[r2SCAN] Ag2CoAl (P4/mmm, no. 123), at 6 GPa: computed band gap = 0.0 eV
[PET-MAD-S 1.6 (machine-learned potential)] ordered In0.2Ga0.2Al0.6Sb (Imm2, no. 44): lowest zone-centre optic mode frequency (negative when imaginary) = 40.42 cm^-1
[optB88-vdW] ordered Mg0.75Zn0.25O (R-3m, no. 166), -2.25% biaxial strain in the (10-10) plane, other dimensions held: E_strained − E_unstrained = 12.04 meV atom⁻¹, half-trace of the in-plane stress tensor (compression negative) = -9.542 GPa
[WC] LuYO3 (P3m1, no. 156): electron band mass = 0.80 m_0
[r2SCAN] ordered HfSnS3.5Se0.5 (Cm, no. 8), +3% uniaxial strain along [001], other dimensions held: computed band gap = 0.4 eV
[WC] TaCoAl (Cmmm): average DOS within approximately ±0.2 eV of the Fermi level = 0.783 states/eV per atom
[mBJ] ordered KAgSe0.5Te0.5 (P4mm, no. 99): electron band mass = 0.29 m_0
[PBE] SnPbSe2 (R-3m, no. 166), -2.4% biaxial strain in the (10-10) plane: atomic volume = 28 Å³ per atom
[PBEsol] PtCu (P4/mmm, no. 123) (remark: without LO-TO splitting): ω_max(Γ) = 240 cm^-1
[SevenNet-l3i5 (machine-learned potential)] AgCu5Sb2 (Amm2, no. 38): bulk elastic modulus = 87 GPa
[MACE-MPA-0+D3(BJ) (machine-learned potential)] ordered Cd0.5Hg0.5Te (Cm, no. 8): bulk elastic modulus = 39 GPa
[LDA] Sn2NF (Pmn21, no. 31), -1% uniaxial strain along [100]: E_strained − E_unstrained = 0.456 meV atom⁻¹, applied uniaxial stress (σ > 0 for tension) = -0.798 GPa
[PBE] rhombohedral AgBiSe2 (R-3m), +2.4% biaxial strain in the (11-20) plane: c = 20.34 Å, density = 7.610 g/cm^3, ⟨d_NN⟩ = 2.909 Å, shortest Bi nearest-neighbour distance = 2.994 Å, longest Bi–X distance (X = first-shell neighbor) = 3.011 Å, ε_zz (z normal to the (11-20) plane) = -2.217 %; vs experiment: unstrained AgBiSe2 (P-3m1): density = 7.95 g/cm³ (300 K, X-ray density); unstrained AgBiSe2 (R-3m): a = 4.165, c = 19.793 Å (diffraction)
[PBEsol] VSnS4, sheet: vacuum work function = 5.9 eV
[PBE] AuBe (Pm-3m, no. 221) (remark: doubtful): modulus of rigidity (Hill average) = 124.0 GPa, Hill-averaged Young's modulus = 330.6 GPa
[MACE-MPA-0 (machine-learned potential)] RuCuGa4 (Pmmm, no. 47), -0.75% biaxial strain in the (001) plane: E_strained − E_unstrained = 0.849 meV atom⁻¹, half-trace of the in-plane stress tensor (compression negative) = -1.137 GPa
[LDA] PtSTe (P3m1): average DOS within approximately ±0.2 eV of the Fermi level = 0.266 states/eV per atom
[PW91] rocksalt ScN: average DOS within approximately ±0.2 eV of the Fermi level = 0.020 states/eV per atom
[MACE-MPA-0 (machine-learned potential)] La2ZnZrO6 (Fm-3m, no. 225): lowest zone-centre optic mode frequency (negative when imaginary) = -274.4 cm^-1
[PW91] BiP3Se2Te4 (Imm2, no. 44), at 2 GPa: average DOS within approximately ±0.2 eV of the Fermi level = 0.541 states/eV per atom
[PBEsol] SnSi4Ge5 (R3m), +2% biaxial strain in the (0001) plane, other dimensions held: average DOS within approximately ±0.2 eV of the Fermi level = 0.050 states/eV per atom, E_strained − E_unstrained = 8.803 meV atom⁻¹, half-trace of the in-plane stress tensor (compression negative) = 3.191 GPa
[PBEsol] Mo2N (I41/amd), +1.5% biaxial strain in the (001) plane: ε_zz (z normal to the (001) plane) = -1.662 %
[HSE06] ScSnSbS4, nanosheet (remark: doubtful): CBM depth below vacuum = 4.1 eV
[PBEsol] face-centered cubic Pd, +1% uniaxial strain along [111], other dimensions held: ⟨d_NN⟩ = 2.741 Å, shortest Pd nearest-neighbour distance = 2.741 Å, longest Pd–X distance (X = first-shell neighbor) = 2.760 Å
[HSE06] MoO3, nanosheet, +1.5% biaxial strain in its plane: computed band gap = 3.1 eV
[PBE] LiPdSi2 (Cmcm, no. 63): average DOS within approximately ±0.2 eV of the Fermi level = 0.417 states/eV per atom
[PBEsol] Fe3Co3Si2 (R3m, no. 160), -4.5% biaxial strain in the (0001) plane, other dimensions held: highest spin magnetic moment among all atomic sites = 2.545 μB, E_strained − E_unstrained = 93.66 meV atom⁻¹, half-trace of the in-plane stress tensor (compression negative) = -33.57 GPa
[PBEsol] CuGaO2 (Cmc21, no. 36), at 5 GPa: longest O–X distance (X = first-shell neighbor) = 2.066 Å, (V − V_0)/V_0 = -3.478 %
[PET-OMAD-S (machine-learned potential)] WMoN2 (Imm2), +1% uniaxial strain along [100]: atomic volume = 10 Å³ per atom
[revPBE] YNbO4 (P-4m2, no. 115), at 12 GPa (remark: doubtful): electron band mass = 0.62 m_0
[PET-OMAD-S (machine-learned potential)] ordered V3Sn0.5Ge0.5 (P-6m2, no. 187): single-crystal elastic constant C11 = -513.1 GPa, single-crystal elastic constant C12 = 897.4 GPa, single-crystal elastic constant C13 = 103.5 GPa, single-crystal elastic constant C33 = 310.0 GPa, single-crystal elastic constant C44 = -27.03 GPa
[PBE+U] KVO3 (Pbcm, no. 57): total magnetic moment per atom = 0.0 μB per atom